| Crystal | Space group | System | Method | Remark | Result | experimental value |
|---|---|---|---|---|---|---|
| CsCl-type ruthenium monosilicide | - | - | rVV10 | - | V/N 13 Å3/atom | - |
| monoclinic Cd$_2$Si$_2$As$_3$Cl$_3$ | Cm | - | rev-vdW-DF2 | - | mean density of states in a window of roughly ±0.2 eV centred on E$_F$ 0.159 states/eV per atom | - |
| orthorhombic Hf$_3$Si$_3$N$_8$ | Imm2 | - | GLLB-SC | - | calculated bandgap 3.0 eV | - |
| rock-salt InN | Fm-3m | - | DFT (PBE) | - | length of lattice vector a 4.708 angstrom; volumetric mass density 8.198 g/cm³; nearest-neighbor distance averaged over all atoms 2.354 angstrom | InN (wurtzite, P63mc): density = 6.78 g/cm³ |
| tetragonal Ba$_3$GeO$_5$ | I4/mcm | - | DFT-LDA | - | lowest optical phonon frequency at Γ (imaginary shown as negative) -53.83 cm⁻¹ | - |
| α-Ga2O3 | R-3c | +1.6% biaxial strain in the (0001) plane, other dimensions held | MACE-MPA-0 (machine-learned potential) | - | total energy per atom referenced to zero strain 7.636 meV per atom; average of the two in-plane principal stresses (tension taken as positive) 7.395 GPa | - |
| trigonal ordered Cd$_{0.5}$Zn$_{0.5}$S | P3m1 | [1$\bar{1}$00] axis strained by -3.6%, remaining dimensions unchanged | DFT (PBEsol) | - | nearest-neighbor distance averaged over all atoms 2.343 angstrom; shortest Zn nearest-neighbour distance 2.292 angstrom; longest center-to-vertex distance in the Zn coordination polyhedron 2.348 angstrom | - |
| O3-sodium cobalt oxide | - | - | HSE06 hybrid DFT | - | calculated bandgap 4.0 eV | - |
| tetragonal KYNb$_2$O$_6$ | P4/mmm | - | WC | doubtful: it includes the strain energy of another functional's geometry | formation energy -2.8 eV atom⁻¹ | - |
| rhombohedral PbVN$_2$ | R$\bar{3}$m | pressurized to 12 GPa | WC | - | mean density of states in a window of roughly ±0.2 eV centred on E$_F$ 0.391 states/eV per atom; average v$_F$ 4.116 10⁵ m/s | - |
| tetragonal ordered In$_{0.125}$Al$_{0.875}$N | P4/mmm | (001) plane strained biaxially by +3% | r2SCAN meta-GGA | - | calculated bandgap 3.1 eV | - |
| monoclinic Ti$_3$Te$_4$ | C2/m | (001) plane strained biaxially by -0.5% | DFT (PBE) | - | V/N 24 Å3/atom | - |
| trigonal ordered CuIn$_{0.5}$Al$_{0.5}$Se$_2$ | P$\bar{3}$m1 | [11$\bar{2}$0] axis strained by +2.25%, remaining dimensions unchanged | DFT (PBE) | - | nearest-neighbor distance averaged over all atoms 2.382 angstrom; shortest Al nearest-neighbour distance 2.626 angstrom; longest center-to-vertex distance in the Al coordination polyhedron 2.667 angstrom | - |
| monoclinic ZnSiSe$_3$ | Cm | pressurized to 2 GPa | rVV10 | - | length of lattice vector a 14.31 angstrom; length of lattice vector b 3.593 angstrom; cell parameter along the c axis 8.991 angstrom; volumetric mass density 4.765 g/cm³; nearest-neighbor distance averaged over all atoms 2.389 angstrom; shortest Si nearest-neighbour distance 2.295 angstrom | - |
| trigonal CaZn$_2$P$_2$ | P$\bar{3}$m1 | - | PET-MAD-S 1.6 (machine-learned potential) | - | V/N 19 Å3/atom | volume = 19.31 Å³/atom (diffraction) |
| ReSSe | P63mc | - | DFT (PBEsol) | - | mean density of states in a window of roughly ±0.2 eV centred on E$_F$ 0.704 states/eV per atom | - |
| monoclinic Ge$_2$BiSb$_3$Te$_8$ | Cm | - | PET-OMat-S (machine-learned potential) | without LO-TO splitting | maximum zone-center phonon frequency (no LO-TO splitting) 155 cm⁻¹ | - |
| InGaSe2 | I222 | on the lattice of InGaTe2 | DFT (PBE) | - | calculated lowest direct bandgap 0.496 eV | - |
| tetragonal RuAl$_2$ | I4/mmm | uniaxial strain ε = -1% along [100] | SevenNet-0 (machine-learned potential) | - | lowest optical phonon frequency at Γ (imaginary shown as negative) 153.6 cm⁻¹ | - |
| BaAg2ZrTe4 | Cmm2 | +1% uniaxial strain along [100] | SevenNet-l3i5 (machine-learned potential) | without LO-TO splitting | maximum zone-center phonon frequency (no LO-TO splitting) 229 cm⁻¹ | - |
| orthorhombic ordered W$_{0.5}$Mo$_{0.5}$N | Pmm2 | uniaxial strain ε = +0.75% along [100] | r2SCAN meta-GGA | - | mean density of states in a window of roughly ±0.2 eV centred on E$_F$ 0.513 states/eV per atom; average v$_F$ 5.551 10⁵ m/s; total energy per atom referenced to zero strain 0.897 meV per atom; σ (uniaxial, tension positive) 3.955 GPa | - |
| tetragonal Co$_6$ZnGeC$_2$ | P4/mmm | (001) plane strained biaxially by +1.6%, remaining dimensions unchanged | DFT (PBE) | - | mean density of states in a window of roughly ±0.2 eV centred on E$_F$ 0.610 states/eV per atom | - |
| InGa3Al2N6 | P3m1 | - | revPBE+D3(BJ) | - | V/N 12 Å3/atom | - |
| hexagonal aluminum nitride | P6$_3$/mmc | - | DFT-LDA | - | energy relative to wurtzite 265.0 meV per atom | - |